Calculated properties

We ran DFT (r2SCAN) on neutral Rh_Mn in tetragonal ZrMnRh2 (P4/mmm) (32-atom cell) (remark: not the ground state; doubtful: the result may have an error that comes from the set-up or the analysis) and found that its maximum spin magnetic moment on a single atom is 4.188 μB.

We ran DFT (r2SCAN) on Li2CoCrO4 (P2/m) and found that its maximum spin magnetic moment on a single atom is 2.855 μB.

We ran DFT-PBEsol on Ru_Ta in M'-type YTaO4 (1 in 4) (remark: doubtful: differences from other cells or methods may come from unequal k-meshes, smearings or other settings) and found that its maximum spin magnetic moment on a single atom is 1.526 μB.

We ran DFT (r2SCAN) on a (101) surface slab of Ti3RuZn2 (about 9 Å thick ({310} on the underlying cubic axes), with Zr for the outermost Ti) (remark: doubtful) and found that its maximum spin magnetic moment on a single atom is 1.198 μB.

We ran DFT-PBEsol on Mg2Cr3GaS8 (R-3m) (remark: not the ground state) and found that its maximum spin magnetic moment on a single atom is 2.766 μB.

We ran DFT (r2SCAN) on a (001) slab of monoclinic NiV2O6 (C2/c) (5.3 Å film) and found that its maximum spin magnetic moment on a single atom is 1.628 μB.

We ran DFT (r2SCAN) on monoclinic Li2MnI5 (Cm) and found that its maximum spin magnetic moment on a single atom is 4.081 μB.

When W_In in thortveitite-type In2Si2O7 (1 in 6) is calculated with DSH (remark: doubtful: differences from other cells or methods may come from unequal k-meshes, smearings or other settings), the maximum spin magnetic moment on a single atom is 1.780 μB.

When cubic Ni2SnO4 (Fd-3m) is calculated with PBEsol+U, the maximum spin magnetic moment on a single atom is 1.734 μB.

We ran hybrid DFT (HSE06) on a (11-20) slab of hexagonal HNiOCl (P6_3mc) (6.6 Å film) and found that its maximum spin magnetic moment on a single atom is 1.724 μB.

We ran DFT (r2SCAN) on Ni substituting for Rh in InRhF6 (R-3) (1 in 4) and found that its maximum spin magnetic moment on a single atom is 1.945 μB.

We ran SCAN on a (10-10) slab of trigonal KCrS2 (P-3m1) (12.4 Å film) and found that its maximum spin magnetic moment on a single atom is 3.022 μB.

We ran hybrid DFT (HSE06) on rhombohedral MnCo3 (R-3m) (remark: doubtful: the result may owe much to the strain of another method's geometry) and found that its maximum spin magnetic moment on a single atom is 3.651 μB. When Co0.75Mn0.25 (alloy, Fm-3m) is measured, the ordered moment is 0.6 μB (for Co, average moment).

We ran DFT (r2SCAN) on ZnBi2MnO6 (R3) and found that its maximum spin magnetic moment on a single atom is 2.621 μB.

We ran r2SCAN+rVV10 on monoclinic FeBi2F8 (C2/m) and found that its maximum spin magnetic moment on a single atom is 3.530 μB.

When a (11-20) slab of trigonal LaCoPoO6 (P312) (10.4 Å film) is calculated with optPBE-vdW, the maximum spin magnetic moment on a single atom is 1.137 μB.

We ran r2SCAN+D3(BJ) on CdI2-type VBr2 (remark: not the ground state) and found that its maximum spin magnetic moment on a single atom is 2.719 μB.

We ran PBEsol+SOC on a (010) slab of monoclinic LiPrO2 (P2_1/c) (6.0 Å film) and found that its maximum spin magnetic moment on a single atom is 1.809 μB and its maximum on-site orbital magnetic moment (absolute value) is 1.367 μB.

We ran r2SCAN+rVV10 on the (001) surface of FeGeO3 clinopyroxene (C2/c) (7.5 Å film) and found that its maximum spin magnetic moment on a single atom is 3.542 μB.

When RbSmC2O6 (C2/c) is calculated with HISS, the maximum spin magnetic moment on a single atom is 4.895 μB.

When a (001) slab of monoclinic NdY3S6 (P2_1/m) (10.6 Å film) is calculated with optPBE-vdW, the maximum spin magnetic moment on a single atom is 2.881 μB.

We ran HSE06+D3(BJ) on a sheet of MnCoO4 (C2/m) (3 layers) and found that its maximum spin magnetic moment on a single atom is 2.803 μB.

When the (110) surface of InMnI3 (C2/m) (8.5 Å film) is calculated with HSE12 (remark: not the ground state), the maximum spin magnetic moment on a single atom is 4.591 μB.

We ran HISS on hexagonal NpBr3 (P6_3/m) and found that its maximum spin magnetic moment on a single atom is 3.827 μB.

When Mo substituting for Ru in Ru2CoNi2Al5 (P4/mmm) (1 in 8) is calculated with GAM (remark: doubtful), the maximum spin magnetic moment on a single atom is 0.644 μB.

We ran DFT (LDA) on the (110) surface of MoCoSi (F-43m) (7.8 Å film) and found that its maximum spin magnetic moment on a single atom is 0.001 μB.

We ran hybrid DFT (HSE06) on rhombohedral K3TiCl6 (R-3) and found that its maximum spin magnetic moment on a single atom is 0.880 μB.

We ran r2SCAN+D4 on monoclinic Rb6Ag6SbSe17 (C2) and found that its maximum spin magnetic moment on a single atom is 0.290 μB.

When neutral Va_Ir in rhombohedral BaIr (R-3m) (28-atom cell) is calculated with r2SCAN+rVV10, the maximum spin magnetic moment on a single atom is 0.558 μB.

We ran hybrid DFT (HSE06) on Ta_Ca in K2NiF4-type Ca2SiO4 (I4/mmm) (1 in 10) (remark: doubtful: two programs disagree under PBEsol) and found that its maximum spin magnetic moment on a single atom is 1.444 μB.

When S_F (next to 1 V) in tetragonal Cs2VF4 (I4/mmm) (1 in 20) is calculated with r2SCAN+rVV10 (remark: not the ground state; doubtful: the run may have ended in a false, metastable or unconverged electronic or spin state), the maximum spin magnetic moment on a single atom is 2.311 μB.

When a 2D form of tetragonal MnCoTe2 (P-4m2) (1 layer) is calculated with rVV10+SOC (remark: doubtful: the cells may be in different spin or electronic states, so their differences needn't come from the stated change), the maximum spin magnetic moment on a single atom is 2.727 μB.